When unstrained NbBiO4 (P-1) is measured, the volume is 13.55 Å³/atom (diffraction). PBEsol predicts that NbBiO₄ in Cmc2₁, orthorhombic (+1.5% biaxial strain in the (001) plane) has an atomic volume of 14.0 Å^3/atom.
LDA gives Ba2CaB2Se6 in C2/m a calculated band gap of 1.69 eV.
HSE06 predicts that NiMg₂O₄ in Cmmm, orthorhombic (on the lattice of Mg2PdO4) has a calculated band gap of 2.59 eV.
MACE-MPA-0+D3(BJ) (machine-learned potential) gives C₁₀H₁₀Cl₄N₂Pt in C2/m, monoclinic (at 3 GPa) a lowest Γ-point phonon frequency excluding acoustic modes (imaginary reported as negative) of 61.61 cm-1.
r²SCAN+D3(BJ) predicts that Pt₂ZrSe₆ in C2/m, monoclinic (+1.2% biaxial strain in the (001) plane) has a m_h* (harmonic average over directions) of 0.658 m0, a total energy per atom referenced to zero strain of 1.509 meV per atom and an avg. in-plane stress (+ = tension) of 0.896 GPa.
PET-OMAD-S (machine-learned potential) gives Pb2Cd2SSe3 in P3m1 (remark: without LO-TO splitting) a highest optical phonon frequency at Γ of 224 cm-1.
HSE06 gives NiPbH6 in R-3m (-2.4% biaxial strain in the (10-10) plane) a calculated band gap of 2.93 eV.
HSE06 predicts that Au₆LiCoMn in Cm, monoclinic has a maximum site-projected spin moment of 4.513 μ_B.
HSE06 predicts that LiTmS2 in R-3m has a maximum site-projected spin moment of 1.990 μ_B.
Measurements on IrV (P4/mmm) find a volume of 14.00 Å³/atom (diffraction). MS2 predicts that tetragonal IrV has an atomic volume of 13.5 Å^3/atom.
r2SCAN predicts that Li₇Au₃ in C2/m, monoclinic (on the lattice of Au3Ag7) has a Debye temperature from elastic constants of 171.8 K.
Measurements on Li2O (Fm-3m) find a volume of 8.23 Å³/atom (diffraction). PBEsol predicts that Li2O in P42/mnm has an atomic volume of 9.4 Å^3/atom.
HSE06 predicts that TiNb₂Ba₃O₉ in P-3m1, trigonal (at 10 GPa) has a calculated band gap of 0.00 eV.
HISS predicts that CoCa₈ in Fm-3m, cubic has a lowest Γ-point phonon frequency excluding acoustic modes (imaginary reported as negative) of 63.25 cm-1.
MACE-MPA-0 (machine-learned potential) predicts that Cd₃SnSSe₃ in I4mm, tetragonal has a ΔH_f of -0.48 eV atom⁻¹.
HISS gives Al₅Pt₂Co₂Rh in P4/mmm, tetragonal a calculated band gap of 0.00 eV.